Computed values

Task: estimate the DFT (PBE) result for the (100) orthorhombic magnesium silicon nitride surface (5.3 Å slab).
Answer: surface energy σ 1.7 J/m²

Task: estimate the DFT (PBEsol) result for Sc2YInO6 (R3) (remark: doubtful: it includes the strain energy of another functional's geometry).
Answer: alloy formation enthalpy from the R3c parent compounds ScInO<sub>3</sub> and ScYO<sub>3</sub> 10.22 meV/atom

Q: What does r2SCAN meta-GGA give for Cl<sub>S</sub> (site 2 of 2) in Zn<sub>2</sub>SSe (R3m) (sublattice concentration 1/8)?
A: The energy of substitution is 1.8 eV.

Task: estimate the DFT (PBEsol) result for MgSiAsP (I2<sub>1</sub>2<sub>1</sub>2<sub>1</sub>).
Answer: bulk modulus B<sub>0</sub> 68 GPa

Task: estimate the r2SCAN meta-GGA result for the (110) surface of HgTe (F-43m) (11.5 Å film).
Answer: surface energy σ 0.2 J/m²

Q: What does DFT (PBEsol) give for Fe<sub>2</sub>CoAg (Pmmm)?
A: The magnetic moment per atom is 1.8 Bohr magnetons per atom.

Task: estimate the DFT (PBEsol) result for Ti substituting for La in LaCuOSe (P4/nmm) (1 in 8).
Answer: energy of substitution 2.7 eV

Task: estimate the r2SCAN meta-GGA result for As<sub>Si</sub> (site 1 of 4) in W<sub>3</sub>MoSi<sub>8</sub> (P2/m) (with 12.5% arsenic).
Answer: unit-cell parameter a 4.551 Å, lattice parameter b 4.567 Å, unit-cell parameter c 7.912 Å, ⟨d<sub>NN</sub>⟩ (dopant site, 10-fold coordination) 2.658 Å and change in average atomic volume 2.117 %

Task: estimate the BLYP result for GaAl<sub>2</sub>N<sub>3</sub> (Imm2).
Answer: calculated band-gap energy 3.4 eV
As measured, GaAl2N3 (alloy, P63mc) has a band gap of 4.87 eV (film, optical transmittance and reflectance).

Q: What does DFT (PBEsol) give for Nb<sub>Ta</sub> in a sheet of tantalum disulfide (TaS<sub>2</sub>) (with 14.3% niobium)?
A: The work function is 5.2 eV.

Q: What does EAM (force field) give for the (111) L12 Zr<sub>3</sub>Al surface (7.6 Å slab)?
A: The surface energy σ is 1.2 J/m².

Task: estimate the revPBE result for the (001) facet of austenite (iron) (3.5 Å slab) (remark: not the ground state).
Answer: Fermi-level density of states 0.829 states/eV per atom, spin polarisation in the vicinity of the Fermi level -44.79 % and largest local spin magnetic moment μ<sub>spin</sub> 2.785 Bohr magnetons

Q: What does DFT-LDA give for a neutral Cu interstitial defect (Cu_i) in WVS4 (P-6m2) (24 atoms per supercell) (remark: doubtful)?
A: The mean density of states in a window of roughly ±0.4 eV centred on E<sub>F</sub> is 0.311 states/eV per atom.

Q: What does DFT-LDA give for the (100) IrSbS surface (Pmn2<sub>1</sub>) (9.6 Å slab)?
A: The work function is 5.3 eV.

Q: What does DFT (PBE) give for the (001) surface of rock-salt PbS (Fm-3m) (8.8 Å film)?
A: The electron affinity (EA) is 3.2 eV.
Measurements on PbS (Fm-3m) find an electron affinity of 4.6 eV (300 K).

Task: estimate the PBE0@PBE result for the (100) Cs<sub>3</sub>BrI<sub>2</sub> surface (Cmmm) (6.3 Å slab).
Answer: ionization energy 5.9 eV

Q: What does RPBE give for the (11-20) HfGa surface (P-6m2) (6.2 Å slab) (remark: doubtful: it includes the strain energy of another functional's geometry)?
A: The surface energy σ is 1.2 J/m².

Task: estimate the DFT-LDA result for the (11-20) Cu<sub>3</sub>Zn surface (R-3m) (5.1 Å slab).
Answer: surface energy σ 1.8 J/m²

Q: What does DFT (PBE) give for In5Al2P6As (Imm2)?
A: The VRH shear modulus G is 33.99 GPa and the modulus of elasticity (Hill average) is 86.58 GPa.

Task: estimate the r2SCAN meta-GGA result for B<sub>C</sub> (next to 6 Ta) in HfTa<sub>3</sub>C<sub>4</sub> (Pm-3m) (sublattice concentration 1/16) (remark: doubtful).
Answer: mean density of states in a window of roughly ±0.4 eV centred on E<sub>F</sub> 0.283 states/eV per atom

Q: What does r2SCAN+rVV10 give for Ru substituting for Ta in K2TaNbO6 (Fm-3m) (1 in 4)?
A: The net spin magnetisation per cell is 3 Bohr magnetons and the largest local spin magnetic moment μ<sub>spin</sub> is 1.909 Bohr magnetons.

Q: What does optB88-vdW give for La<sub>6</sub>In<sub>8</sub>GaGe (I4/m)?
A: The mean atomic volume is 29 Å3/atom.

Q: What does r2SCAN meta-GGA give for a neutral Hf-on-Sn antisite (site 2 of 2) in HfSnO4 (Cm) (36-atom cell, from the pure elements) (remark: doubtful: it includes the strain energy of another functional's geometry)?
A: The ΔE<sub>f</sub> is -6.0 eV.

Task: estimate the PET-OMat-S (machine-learned potential) result for Mo<sub>Nb</sub> in TaNbC<sub>2</sub> (P-3m1) (sublattice concentration 1/8).
Answer: energy of substitution 0.8 eV

Q: What does EAM (force field) give for CoCuAl<sub>3</sub> (P3m1)?
A: The bulk modulus B<sub>0</sub> is 90 GPa.

Q: What does DFT (PBEsol) give for Bi<sub>Ge</sub> in phenacite-type germanium nitride (sublattice concentration 1/12) (remark: doubtful)?
A: The energy of substitution is 4.6 eV.

Q: What does DFT (PBE) give for the (100) CoNiSi<sub>4</sub> surface (C2/m) (6.2 Å slab)?
A: The work function is 5.0 eV.

Q: What does DFT-LDA give for Sr<sub>Ba</sub> in hexagonal barium cobaltite (with 25% strontium) (remark: doubtful: the cells may differ in a second way, such as a distortion that only some of them made, so their differences needn't come from the stated change)?
A: The mean density of states in a window of roughly ±0.4 eV centred on E<sub>F</sub> is 0.450 states/eV per atom.

Q: What does r2SCAN meta-GGA give for the (10-10) wurtzite aluminum phosphide surface (P6<sub>3</sub>mc) (6.7 Å slab)?
A: The surface energy σ is 0.9 J/m².

Q: What does DFT (PBEsol) give for YSc4Al2InN8 (Pm)?
A: The mean atomic volume is 11 Å3/atom.

Q: What does rev-vdW-DF2 give for a free-standing 2D crystal of GST124 (GeSb<sub>2</sub>Te<sub>4</sub>) (R3m) (number of layers: 1) (remark: doubtful)?
A: The electron affinity (EA) is 4.4 eV.

Q: What does DFT (PBEsol) give for the (100) surface of B3NP2 (Imm2) (6.0 Å film)?
A: The electron affinity (EA) is 4.7 eV.